Computed values

CuCd2GaTe4 (I-4, No. 82) by DFT-r2SCAN => electronic permittivity by r2SCAN 9.50
La3Ni3Ga (Cmcm, No. 63) by DFT-r2SCAN => calculated band gap 0.00 eV
Pd6SnBi2 (I4mm, No. 107) by DFT-r2SCAN => density 11.23 g/cm³, energy above competing phases 23 meV/atom, cohesive energy 3.96 eV/atom, states at Fermi level 0.37 per eV per atom
Ti3ON3 (I-43m, No. 217) by DFT-r2SCAN => shear modulus 126 GPa, Young's modulus 305 GPa
CaSn4Te5 (R-3m) by the study of doping limits (r2SCAN, against HSE06's band edges) => p-type doping limit above the valence-band top -0.71 eV, n-type doping limit below the conduction-band bottom 0.71 eV
Cd4SeS3 (Pmn21, No. 31), interstitial nitrogen by the study of a defect (r2SCAN, against HSE06's band edges) => defect's formation energy in mid-gap, under the growth that favours it 4.05 eV, interstitial's formation energy in mid-gap, from its element 3.02 eV
Ba4Ti3O10 (Fmm2, No. 42), (010) surface by r2SCAN+rVV10 => surface energy 0.57 J/m²
Y6RhAg5 (Cmmm, No. 65), (041) surface by DFT-r2SCAN => work function 2.93 eV
As4Se3 (Pnma, No. 62), (111) surface by r2SCAN+rVV10 => surface energy 0.16 J/m²
BiInS2 (P21/m) by DFT-r2SCAN => density 5.96 g/cm³, energy above competing phases 19 meV/atom, cohesive energy 3.19 eV/atom
TlSmTe2 (R-3m) by r2SCAN+rVV10 (remark: 4f moments left out) => net magnetic moment 0.00 μB per atom
Hg27S26Cl (F-43m, No. 216) by HSEsol => density 7.63 g/cm³, energy above competing phases 10 meV/atom
Y3InO6 (Ia-3, No. 206) by DFT-HSE06 => formation energy -3.17 eV per atom
LiMgPdSb (F-43m), (110) surface by DFT-PBEsol => surface energy 0.61 J/m²
RbCdAuS2 (Pcca, No. 54), (212) surface by DFT-r2SCAN => surface energy 0.36 J/m²
L12 LaPd3 (Pm-3m, No. 221) by DFT-r2SCAN => formation energy -0.82 eV per atom
PrIrI (P-3m1, No. 164) by r2SCAN+rVV10 => density 8.17 g/cm³, energy above competing phases -24 meV/atom, states at Fermi level 0.29 per eV per atom
stibioclaudetite (SbAsO3) (P21/c, No. 14) by QSGW with the vertex => band gap by QSGW with the vertex 5.70 eV, least direct gap by QSGW with the vertex 5.83 eV
Tl3ErSe3 (P21/m) by DFT-r2SCAN (remark: 4f moments left out) => net magnetic moment 0.00 μB per atom
Hf4SiN3 (P63/mmc, No. 194), interstitial helium by DFT-r2SCAN (remark: with the framework broken) => binding energy of one added He atom -2.46 eV
GaAlN2 (P3m1, No. 156), (10-10) surface by band alignment in G0W0 (on r2SCAN's bands) => ionisation energy by G0W0 at the most stable face 7.19 eV, electron affinity by G0W0 2.45 eV
Ba4Hf3S10 (I4/mmm, No. 139), (001) surface by r2SCAN+rVV10 => surface energy 0.46 J/m²
HfNb2C2N (Immm) by DFT-r2SCAN => net magnetic moment 0.00 μB per atom
Ag2CdZn3Ga2S8 (P1, No. 1) by DFT-r2SCAN => volume 21.2 Å³ per atom
Lu24Cu7TiO48 (P1) by r2SCAN+U => density 9.27 g/cm³, energy above competing phases 49 meV/atom
YPd3S4 (Pm-3n, No. 223), (111) surface by r2SCAN+rVV10 => surface energy 1.04 J/m²
MgPdF6 (R-3, No. 148) by PBE0 => volume 12.6 Å³ per atom [experiment: volume 12.06 Å³/atom (diffraction)]
Li2SnTeO6 (Pnn2, No. 34) by r2SCAN+rVV10 => bulk modulus 114 GPa
Ti3GeN2 (P63/mmc), dilute Al solute by DFT-r2SCAN => heat of solution of Al on N's site 5.47 eV, heat of solution of Al on N's site at saturation 6.24 eV, change of volume by one atom of Al on N's site 15.7 Å³
BaPt (R-3m, No. 166) by r2SCAN+rVV10 => net magnetic moment 0.00 μB per atom
Ruddlesden-Popper SrLa2Al2O7 by DFT-HSE06 => least vertical distance from the electrons' band to the next, near its edge, in HSE06, up to 5 eV 1.68 eV
ZnBeGe2N4 (I-4, No. 82), rhenium substituting for germanium by r2SCAN, against HSE06's band edges => defect's donor level, below the conduction-band bottom 1.14 eV, defect's acceptor level, above the valence-band top 3.53 eV, defect's deepest level, from the nearer band edge 1.61 eV